Calculated properties

Sr$_{2}$PtPd$_{3}$ (R$\bar{3}$m), +1.6% equibiaxial strain in (10$\bar{1}$0) by PET-MAD-S 1.6 (machine-learned potential) → average volume per atom 20.5 Å^3/atom
CaAg$_{2}$TiS$_{4}$ (I$\bar{4}$) by MACE-MPA-0 (machine-learned potential) → average volume per atom 25.4 Å^3/atom
Bi2O2S (P-3m1), +2% biaxial strain in the (0001) plane by SOGGA11 → average volume per atom 18.6 Å^3/atom
PbSi3Ge4 (R3m), -1.5% biaxial strain in the (0001) plane by PET-MAD-S 1.6 (machine-learned potential) → average volume per atom 23.2 Å^3/atom
CsRb$_{3}$N$_{6}$I$_{2}$ (P4) by DFT (r2SCAN) → average volume per atom 27.6 Å^3/atom
Mg$_{6}$La$_{4}$CdAg (Fmm2) by BEEF-vdW → average volume per atom 28.0 Å^3/atom
Ta$_{3}$Tl (P4/mmm), pressure: 1.5 GPa by r2SCAN+rVV10+SOC → average volume per atom 18.5 Å^3/atom
RbKTl2Br2Cl2 (P2/m) by r2SCAN0 → average volume per atom 36.0 Å^3/atom
Ti$_{4}$As$_{5}$ (I4/m) by DFT (r2SCAN) → average volume per atom 18.6 Å^3/atom
Li$_{4}$HfPtO$_{6}$ (C2) by DFT (PBEsol) → average volume per atom 9.5 Å^3/atom
InGeTe3 (P-31m) by DFT-LDA → average volume per atom 30.4 Å^3/atom
Pb$_{3}$SnTe$_{4}$ (R$\bar{3}$m) by optB88-vdW → average volume per atom 34.6 Å^3/atom
Ba$_{4}$Sc$_{4}$AsP$_{3}$ (I4mm) by MACE-MPA-0 (machine-learned potential) → average volume per atom 32.6 Å^3/atom
HfMo$_{2}$C$_{2}$N (P3m1) by r2SCAN-L → average volume per atom 11.2 Å^3/atom
Ba$_{2}$GeO$_{4}$ (I4/mmm), +2% [001] uniaxial strain by DFT (r2SCAN) → average volume per atom 15.0 Å^3/atom
RbNa$_{2}$TaSe$_{4}$ (I$\bar{4}$2m) by AM05 → average volume per atom 32.1 Å^3/atom
GaAl4As5 (I-4m2) by PET-OMAD-S (machine-learned potential) → average volume per atom 22.9 Å^3/atom
HfNbC2 (Pmmn) by r2SCAN+SOC → average volume per atom 11.8 Å^3/atom
Ge8SiC (Imm2), -3.6% biaxial strain in the (001) plane by DFT (PBEsol) → average volume per atom 19.2 Å^3/atom
MoPt2-type VPt2 (Immm) by WC → average volume per atom 14.3 Å^3/atom [measured: volume 14.39 Å³/atom (diffraction)]
MgAuGaSe$_{3}$ (Cm) by hybrid DFT (HSE06) → average volume per atom 25.2 Å^3/atom
Pd$_{2}$AuZn$_{3}$ (P4/mmm) by DFT (PBEsol) → average volume per atom 14.3 Å^3/atom
Rh$_{2}$Ru (Immm) by PET-OMAD-S (machine-learned potential) → average volume per atom 13.4 Å^3/atom
CdZn$_{3}$Se$_{3}$Te (R3m) by PET-OMAD-S (machine-learned potential) → average volume per atom 25.1 Å^3/atom